Zn2TeSe in R3m by r²SCAN => bulk elastic modulus 56 GPa
tetradymite (Bi$_{2}$Te$_{2}$S) in R$\bar{3}$m, #166 by r2SCAN, of the electrons alone, at long wavelengths => refr. index 4.211, birefringence Δn 0.950
BiSc$_{2}$Te in R$\bar{3}$m, #166 by Meep, on r2SCAN+rVV10 => extinction ratio of the wire-grid polariser at a wavelength of 365 nm 25.2 dB, wire-grid transmittance T at λ = 365 nm 66 %
Zn$_{2}$Mg$_{6}$Ba in P4/mmm, #123 by r2SCAN, for the best-conducting or the mean polarisation => E$_{pl}$ of the lowest plasmon mode (best-conducting or average polarization) 10.46 eV
CdBeSe2 in I-42d by r²SCAN => κ$_{L}$ along a at 300 K (BTE, r2SCAN) 7.65 W m⁻¹ K⁻¹, lattice contribution to the thermal conductivity along b at 300 K (Boltzmann transport, r2SCAN meta-GGA) 7.65 W m⁻¹ K⁻¹, c-axis κ$_{lat}$ at 300 K from first-principles Boltzmann transport (r²SCAN) 6.29 W m⁻¹ K⁻¹, cutoff MFP giving half of the total lattice thermal conductivity at 300 K by the BTE with the r2SCAN meta-GGA 163.3 nm, κ$_{L}$ (avg., isotopically pure, 300 K, r2SCAN-BTE) 7.40 W m⁻¹ K⁻¹, r2SCAN BTE 4ph share of heat-carrying phonon scattering at T = 300 K 10.4 %
CuGeAsS in P3m1, #156 by r2SCAN+rVV10 => ρ$_{calc}$ 5.09 g/cm³, cohesive energy E$_{c}$ 3.83 eV atom⁻¹, density of states at the Fermi level 0.029 per eV per atom
full-Heusler AlFeCo$_{2}$ by r²SCAN => formation energy -0.40 eV atom⁻¹; vs experimental value: AlFeCo2 (alloy, Pm-3m): formation enthalpy = -90 kJ/mol (298 K, high-temperature direct synthesis calorimetry)
TiCa$_{2}$O$_{4}$ in Pbam, #55 by r²SCAN => shear modulus G 80 GPa, modulus of elasticity in tension 202 GPa
arsenopyrite-type OsAsS by r2SCAN+rVV10 => shear modulus G 131 GPa, modulus of elasticity in tension 319 GPa
strontium metavanadate in Pbcn, #60 by derived from AMSET without the carriers' screening of phonons (r2SCAN's bands fitted to HSE06's, with spin-orbit coupling), and from the phonons' Boltzmann equation (r2SCAN) => ZT_max (n-type, T = 900 K, κ$_{ph}$ scaled from 300 K) 0.1195
Ca2LaAuF8 in I4/mmm by r²SCAN => ρ$_{calc}$ 5.31 g/cm³, formation energy with respect to competing phases 155 meV per atom, cohesive energy E$_{c}$ 5.14 eV atom⁻¹
moncheite (platinum ditelluride) by r²SCAN => minimum over directions of the r2SCAN phonon-limited resistivity ρ at 300 K 32.63 uOhm cm, ρ$_{max}$/ρ$_{min}$ over crystal directions in r2SCAN 1.03, r2SCAN electron-phonon resistivity at 77 K in the Ziman approximation 6.40 uOhm cm, temperature coefficient of the phonon-limited resistivity at 300 K in r2SCAN 0.349 % per K, Drude mean free time of electrons at 300 K from the r2SCAN functional 11.7 fs, unscreened plasma frequency ω$_{p}$ from the r²SCAN functional 3.55 eV; vs experimental value: plasma energy = 3.43 eV (in the basal plane, at 10 K, from infrared reflectivity, on a single crystal)
ScBiTe$_{3}$ in P2/m, #10 by HSE => theoretical electronic band gap 0.91 eV
C2F4 in P21/c, (012) surface by r2SCAN+rVV10 => surface energy γ 0.13 J m⁻²
ordered In$_{0.5}$Ga$_{0.5}$N in Pmc2$_{1}$, #26, (100) slab by r²SCAN => surface energy γ 1.63 J m⁻²
NbW3Mo2 in Imma, (100) surface by r²SCAN => WF 4.61 eV
GaCdAgTe$_{3}$ in Cc, #9, temperature: 300, bands: hse06, carriers: electrons, doping: 19 by AMSET (r2SCAN's bands fitted to HSE06's, with spin-orbit coupling) => Seebeck coefficient calculated with AMSET at 300 K and an electron concentration of 10¹⁹ cm⁻³ -75 uV/K, n-type PF_max at 300 K calculated with AMSET 8.1 μW/(cm K²), maximum n-type power factor along the best axis at 300 K (AMSET) 8.8 μW/(cm K²), thermoelectric power factor (PF) anisotropy ratio, best/worst axis, with electron doping optimised for the best axis (AMSET, T = 300 K) 1.2, peak n-type ZT at 300 K with an assumed lattice thermal conductivity 0.20
Ag$_{2}$SiTe$_{2}$Se in Cmc2$_{1}$, #36 by DD-r2SCANH with spin-orbit coupling => difference between the lowest direct and fundamental band gaps (E$_{dir}$ − E$_{g}$) in DD-r2SCANH 0.26 eV
Zr$_{2}$Ca$_{3}$O$_{7}$ in Cmc2$_{1}$, #36, (100) slab by r²SCAN => ionisation energy 4.92 eV
RuZrBiO$_{6}$ in P312, #149 by Boltzmann equation in r2SCAN (remark: without scattering by spins) => anisotropy factor κ$_{lat}$(max)/κ$_{lat}$(min) at T = 300 K from the BTE with the r2SCAN meta-GGA 1.09, lowest directional κ$_{L}$ at 300 K (r2SCAN, phonon BTE) 1.95 W m⁻¹ K⁻¹, average κ$_{L}$ (r2SCAN, 300 K) 2.07 W m⁻¹ K⁻¹
AlInZnS$_{4}$ in I$\bar{4}$, #82, temperature: 300 by HSE => lattice thermal cond. κ$_{latt}$ ∥ c (T = 300 K, HSE06, Boltzmann eq.) 12.03 W m⁻¹ K⁻¹
CdHgSeS in I2$_{1}$2$_{1}$2$_{1}$, #24, temperature: 300 by r²SCAN => c-axis κ$_{lat}$ at 300 K from first-principles Boltzmann transport (r²SCAN) 0.54 W m⁻¹ K⁻¹
Ca2GeO4 in Pnma by PBE0, of the electrons alone, at long wavelengths => birefringence Δn 0.046, refr. index 1.690
Nb$_{7}$Cu$_{3}$O$_{19}$ in P6$_{3}$/m, #176 by r2SCAN+rVV10 => ρ$_{calc}$ 5.63 g/cm³, formation energy with respect to competing phases 33 meV per atom, cohesive energy E$_{c}$ 6.46 eV atom⁻¹